First-principles data

Compound & Symmetry & measured & Method & Remark & Result \\
\hline
chalcopyrite LiGaTe2 & I-42d & band gap 2.41 eV (chalcopyrite, single crystal, 298 K) & r2SCANh & - & calculated least direct gap 2.72 eV \\
CuSiO3·H2O dioptase & - & - & B3LYP & - & isotropic shear modulus 43.9 GPa; isotropic Young's modulus 114 GPa; isotropic Poisson's ratio 0.301; elastic constant C11 153 GPa; elastic constant C12 69.2 GPa; elastic constant C13 61.2 GPa \\
monoclinic TaNi3 & - & TaNi3 (Pmmn): volume 12.34 Å³/atom (diffraction) & LAK & - & volume 12.6 Å³/atom \\
LiYF4 & I41/a & - & revPBE & - & longitudinal speed of sound 5.47 km/s; transverse speed of sound 2.89 km/s; Debye temperature 409 K \\
BiCdO2Cl & P21/m & - & r2SCAN0 & - & formation energy -1.35 eV/atom \\
cubic spinel Ge3N4 & - & Ge3N4 (phase not stated): formation enthalpy -0.0973 eV/atom (298 K) & r2SCAN+D4 & - & formation energy -0.14 eV/atom \\
Nd3Ni13B2 (neodymium nickel boride) & P6/mmm & volume 13.14 Å³/atom (diffraction) & vdW-DF3-opt2 & - & volume 13.0 Å³/atom \\
Hf-Au compound HfAu & P4/nmm & - & MACE-MPA-0 (a learned potential that was trained on PBE), at its own relaxed structure and not DFT's & - & volume 19.2 Å³/atom \\
α-Sn & Fd-3m & zone-centre TO phonon 197 cm⁻¹ (α, 300 K), zone-centre LO phonon 6 THz (α, 90 K, inelastic neutron scattering) & BEEF-vdW & - & TO phonon at Γ 168 cm⁻¹; LO phonon at Γ 168 cm⁻¹ \\
elpasolite Cs2AgSbCl6 & - & a = 10.701 Å (powder X-ray diffraction) & HSE06 hybrid DFT & - & lattice constant a 10.798 Å \\
o-Fe7C3 & Pnma & volume 9.31 Å³/atom (diffraction) & DFT (PBEsol) & - & volume 8.7 Å³/atom \\
triclinic CuWO4 & - & ordered moment 0.67 μB (triclinic cuproscheelite, for Cu) & DFT (PBEsol) & - & spin moment of Cu 0.54 μB \\
Cu2Sb-type Mn2Sb & - & formation enthalpy -7.8 kcal/mol (298 K) & MACE-MPA-0 (a learned potential that was trained on PBE), at its own relaxed structure and not DFT's & - & formation energy 0.10 eV/atom \\
rocksalt YbSe & - & a = 5.93 Å & B3LYP & - & lattice constant a 6.046 Å \\
PbHfO3 & Pbam & band gap 3.4 eV (perovskite, optical measurement) & DFT (PBE) & - & calculated band gap 2.78 eV \\
LiV3O8 (lithium vanadium oxide) & P21/m & - & PBEsol, harmonic, on the crystal relaxed again in that & without LO-TO splitting & highest zone-center phonon frequency 1038 cm-1 \\
monoclinic K3YF6 & - & - & r2SCAN+D3 & - & calculated band gap 7.49 eV \\
C15 CsBi2 & - & - & r2SCAN0 & - & formation energy -0.30 eV/atom \\
Cs3Sb2Br9 & P-3m1 & - & HSE06 hybrid DFT & - & formation energy -1.29 eV/atom \\
B2 NiGa & Pm-3m & volume 12.02 Å³/atom (diffraction) & DFT-LDA & - & volume 11.5 Å³/atom \\
Ru2TiGe (ruthenium titanium germanide) & Fm-3m & - & DFT (PBE) & - & formation energy -0.68 eV/atom \\
face-centered cubic Rh & - & a = 3.8 Å (fcc, 298 K) & MS2 & - & lattice constant a 3.784 Å \\
Zn3As2 (zinc arsenide) & P42/nmc & formation enthalpy -136 kJ/mol & vdW-DF2 & - & formation energy -0.19 eV/atom \\
ZnTe & F-43m & shear modulus 23 GPa (polycrystal, 298 K), Young's modulus 61.3 GPa (bulk sample, nanoindentation), Poisson's ratio 0.3 (isotropic average of measured elastic constants), C11 71.1 GPa (298 K), C12 40.8 GPa (zincblende, 298 K) & OFR2 & - & isotropic shear modulus 24.6 GPa; isotropic Young's modulus 63.3 GPa; isotropic Poisson's ratio 0.284; elastic constant C11 70.0 GPa; elastic constant C12 38.2 GPa; elastic constant C13 38.2 GPa \\
pyrite-type SiP2 & Pa-3 & volume 15.28 Å³/atom (diffraction) & SCAN & - & volume 15.5 Å³/atom \\
K2Mo2O7 & P-1 & - & PBE+D3 & - & lattice constant a 6.967 Å; lattice constant b 7.274 Å; lattice constant c 7.595 Å; cell angle α 81.96 degrees; cell angle β 69.06 degrees; cell angle γ 85.91 degrees \\
CsSmCdSe3 (cesium samarium cadmium selenide) & Cmcm & - & revPBE & - & formation energy -1.35 eV/atom \\
Ca2Fe2O5 & Pnma & a = 5.39, b = 14.68, c = 5.64 Å (diffraction, on the paper's own axes) & HSE06 hybrid DFT & - & lattice constant a 5.442 Å; lattice constant b 14.685 Å; lattice constant c 5.588 Å \\
chalcopyrite MnGeAs2 & - & - & revPBE & - & volume 24.3 Å³/atom \\
zircon-type HoPO4 & - & bulk modulus 152 GPa (zircon, single crystal, 300 K, high-pressure single-crystal XRD) & HSEsol & - & bulk modulus 165 GPa \\
CsCl-type ScRu & - & volume 16.43 Å³/atom (diffraction) & r2SCAN0 & - & volume 16.1 Å³/atom \\
Cs2W3O9(TeO3) & P63 & - & HSE06+D3, Reuss's bound, as under hydrostatic pressure & - & bulk modulus 50 GPa \\